Simulation summary

pre-perovskite TiPbO3, at p = 10 GPa by r2SCAN → atomic volume 13 Å^3/atom; vs lab value: TiPbO3 (I4/m) at ambient pressure: volume = 14.65 Å³/atom (293 K, diffraction)
rhombohedral LaAlO3 in R-3c by SCAN → absorption edge at α = 10 μm⁻¹ 5.462 eV, power reflection coefficient at 589 nm 12.71 %, n at 589 nm 2.108, extinction coefficient κ (λ = 589 nm) 0.000, n at 193 nm 2.583, extinction coefficient κ (λ = 193 nm) 1.009; vs lab value: refractive index = 2 (single crystal, at 611 nm)
Ti3GeN2 in P63/mmc, -2.25% biaxial strain in the (11-20) plane, other dimensions held by r2SCAN → nearest-neighbor distance averaged over all atoms 2.161 angstrom, shortest Ge–X distance (X in the first shell) 2.633 angstrom, maximum first-shell bond length around germanium 3.004 angstrom
CdPb3Te4 in P-43m by GFN1-xTB (tight binding) → elastic stiffness coefficient c11 50.65 GPa, elastic stiffness coefficient c12 41.24 GPa, elastic stiffness coefficient c44 -8.93 GPa
RuInO4 in P21/c, -1.5% biaxial strain in the (001) plane by PBEsol+DMFT → maximum long-time d-shell magnetic moment in the paramagnetic phase 2.272 μB, maximum short-time (τ = 0) d-shell moment 2.615 μB
MnMg2Se3 in Imm2, at p = 4 GPa by HSE06 → net magnetic moment μ 0.8 μB/atom
RhPbF6 in R-3, lattice parameters set to SnRhF6 values by PBEsol+DMFT → calculated bandgap energy 0.7 eV
Mg2ZnBN3 in P63/mmc by PBEsol → elastic stiffness coefficient c13 58.89 GPa, elastic stiffness coefficient c33 252.7 GPa, elastic stiffness coefficient c44 21.94 GPa, VRH Poisson's ratio 0.348, longitudinal sound velocity v_l (polycrystalline) 7.192 km/s, transverse acoustic velocity v_T in polycrystalline form 3.473 km/s
PdCoGeSi3 in R3m, lattice parameters set to CoNiGeSi3 values by HSE12+SOC → calculated bandgap energy 0.0 eV
Ni9Ir2Cr in P4/mmm by r2SCAN → ρ_calc 11.59 g/cc, nearest-neighbor distance averaged over all atoms 2.528 angstrom, unit cell dimension a 3.581 angstrom, cell parameter along the c axis 10.77 angstrom, average distance from the Ir site to its 12 nearest neighbors 2.538 angstrom
Al4InAsSb4 in I-4, at p = 1 GPa by HSE06 → calculated minimum vertical band gap 2.030 eV, Hill shear modulus 32.71 GPa, Young's modulus (Voigt–Reuss–Hill average) 83.33 GPa, elastic stiffness coefficient c11 98.48 GPa, elastic stiffness coefficient c12 39.48 GPa, elastic stiffness coefficient c13 46.26 GPa
Ag2BaGeSSe3 in P1 by r2SCAN (remark: doubtful) → electron effective mass 0.45 mₑ
Sc2Na2As2O in I4/mmm, uniaxial ε_[001] = +3.6%, ε_⊥ = 0 by v2-sregTM → calculated bandgap energy 0.0 eV
ordered Sn0.5Ge0.5 in C2/m, +0.8% isotropic strain within the (001) plane by EV93 → DOS near E_F (about ±0.2 eV) 0.011 states/eV per atom
CrTa4NbB6 in P2/m by PBEsol → Debye temperature (elastic) 564.4 K
PbTe3 in P4/nmm by SG4 → atomic volume 32 Å^3/atom
C2H6N10O2 in P-1, at p = 1.5 GPa by DD-r2SCANH → calculated bandgap energy 6.0 eV
GaSCl in Amm2, +1.5% biaxial strain in the (001) plane, other dimensions held by SCAN+rVV10 → electron effective mass 0.31 mₑ
Ta2SrBa3O9 in P63/m by PBEsol (remark: doubtful) → hole effective mass (harmonic mean over directions) 3.412 mₑ
Al2Ca2S2Se3 in P-3m1 by r2SCAN+D3(BJ) → calculated bandgap energy 1.8 eV
SnZnS2 in P-3m1 by r2SCAN → atomic volume 20 Å^3/atom
NbRb2Br6 in Fm-3m by r2SCAN → atomic volume 33 Å^3/atom
PdSrH6 in R-3m by WC → formation energy -0.3 eV atom⁻¹
ordered CdSe0.8Te0.2 in I4/mmm by TPSS (remark: doubtful) → n at 193 nm 1.240